Calculated properties

HfSnO4 in Cmmm by HSE06+D3 -> magnetization M 0.0 μ_B/atom
SrNb2O4 in Pbcm by G₀W₀@r²SCAN (with r²SCAN's spin-orbit coupling added) -> calculated min. direct gap (G0W0, incl. SOC) 2.16 eV, lowest direct bandgap relative to the fundamental bandgap (one-shot GW with spin-orbit interaction) 0.35 eV
wolframite-type manganese(II) molybdate by Meep, on r²SCAN+U with the gap of HSE06 -> WGP extinction ratio at 365 nm 12.9 dB, wire-grid polarizer transmittance at 365 nm 75 %
vanadium(IV) oxide(M1) in P21/c by r²SCAN+U (remark: the magnetic order is undecided) -> largest site-resolved magnetic moment 0.82 μB, magnetization 0.39 T, energy gain of the FM state over the most stable alternative spin configuration 0.0 meV per magnetic atom
Ge4SiSe6 in Cc, wavelength: 430, thickness: 500, diameter: 20, bias: 1.2, gap: HSE06, bands: hse06 by HSE06, with r²SCAN's spin-orbit correction -> calculated energy gap of the photodiode's absorbing layer 1.71 eV
Ti5CuBi3 in P63/mcm by r2SCAN -> avg. imaginary dielectric constant from band-to-band transitions (800–2500 nm) 35.3, spectrally averaged (700–1350 nm) volume-normalised absorption of a small nanosphere in water 5.4 μm² per μm³, spectrally averaged (400–700 nm) volume-normalised absorption of a small nanosphere in water 14.6 μm² per μm³
Ga6MoO12 in R-3 by r²SCAN, Reuss's bound at 300 K -> B_R (300 K, r2SCAN) 211.6 GPa
Nb3Mo2Ru in Cmmm by anisotropic Eliashberg theory in r²SCAN -> anisotropic Eliashberg Tc with the r2SCAN functional (incl. SOC correction, if any) 0.3 K
chalcopyrite AgInS2 in I-42d by HSE06 -> V/N 25 Å³/atom [lab value: volume = 24.16 Å³/atom (diffraction)]
KSbS2 in C2/c by r²SCAN with independent particles and HSE06's gap, at long wavelengths -> zero-frequency birefringence at the independent-particle level 0.507, zero-frequency IPA refractive index n(0) 2.47
Ba2InTaO6 in Fm-3m by r²SCAN0 (remark: without LO-TO splitting) -> highest-frequency Γ mode without LO–TO splitting 851 1/cm
half-Heusler ScNiSb, temperature: 600, bands: hse06 by Boltzmann transport with scattering in proportion to the density of states (r²SCAN's bands fitted to HSE06's, with spin-orbit coupling) -> thermopower of the undoped material at 600 K with DOS-proportional scattering 253 uV/K
zinc monoselenide in P6222 by r²SCAN's bands fitted to HSE06's (with spin-orbit coupling) -> bandgap of the input band structure (HSE06 with spin-orbit coupling, negative if the bands overlap) 1.84 eV
BiAl2S4 in P4/nnc by HSE06+D3 -> calculated E_gap 3.4 eV
NaNb3Te4O16 in P21/m by r2SCAN -> mass density 5.19 g/cm3, ΔE vs. competing phases -9 meV/atom, atomization energy per atom 5.08 eV atom⁻¹
ZrSi2-type LuGe2, (061) face by r2SCAN -> surface formation energy 1.0 J/m²
Ga3Te in R-3m, (01-12) face by r²SCAN+rVV10 -> surface formation energy 0.4 J/m²
rippite (KNbSi2O7) by HSE06 -> magnetization M 0.0 μ_B/atom
La3InTe6 in Cmc21 by r²SCAN with the gap of HSE06, with independent particles -> n_max at 1550 nm 2.96
Sr3Ni4In4 in I-43m by r2SCAN -> formation enthalpy -0.3 eV atom⁻¹
defect chalcopyrite cadmium aluminum selenide by PBEsol, with HSE06's band energies -> p-type weighted mobility μ_p(m_d*/m_0)^(3/2) 26 cm² V⁻¹ s⁻¹, basal-plane hole mobility (tetragonal, trigonal or hexagonal crystal) 15 cm² V⁻¹ s⁻¹
SrZr3N4 in R-3m by r²SCAN, from the Fermi surface -> directionally averaged Drude plasma energy 4.58 eV
Sc4MgIn3 in Pmma by r²SCAN+rVV10 -> formation enthalpy -0.5 eV atom⁻¹
dicalcium lead tetraoxide in Pbam by an optimally tuned hybrid (PBE-based) -> optimally tuned α_SR 20.4 %, spread Ω of the Wannier function used in the optimal tuning 1.11 Å²
Gd3Y5O12 in P1 by HSE06, on the structure from r²SCAN -> optical dielectric constant 3.62
inverse trirutile Cr2MoO6, temperature: 300 by Boltzmann equation in r²SCAN+U (remark: without scattering by spins) -> r2SCAN+U direction-averaged lattice thermal conductivity κ_L at 300 K 23.3 W m⁻¹ K⁻¹, smallest principal value of the lattice thermal conductivity tensor at 300 K from the Boltzmann transport equation with r²SCAN+U 22.47 W m⁻¹ K⁻¹, ratio of κ_ph along the most conductive direction to that along the least conductive (300 K, Boltzmann equation, r²SCAN+U) 1.11
MgP2 in Pna21 by HSEsol -> calculated smallest direct gap 2.24 eV, mass density 2.10 g/cm3, ΔE vs. competing phases 73 meV/atom
ordered Cd0.8Zn0.2Se in R3m by derived from AMSET without the carriers' screening of phonons (r²SCAN's bands fitted to HSE06's, with spin-orbit coupling), and from the phonons' Boltzmann equation (r²SCAN+rVV10) -> dimensionless figure of merit at 600 K, optimized over hole concentration, with the phonon thermal conductivity scaled from 300 K 0.183
NiAsO3 in P-1 by r²SCAN+U -> mass density 5.07 g/cm3, ΔE vs. competing phases 60 meV/atom
AgInTeS in I212121 by r²SCAN with the gap of HSE06, with independent particles -> n_max at 1310 nm 2.87
HfNb2Mo in Immm, (013) face by r2SCAN -> surface formation energy 2.4 J/m²
TaW3 in Immm by r²SCAN+rVV10 -> V/N 16 Å³/atom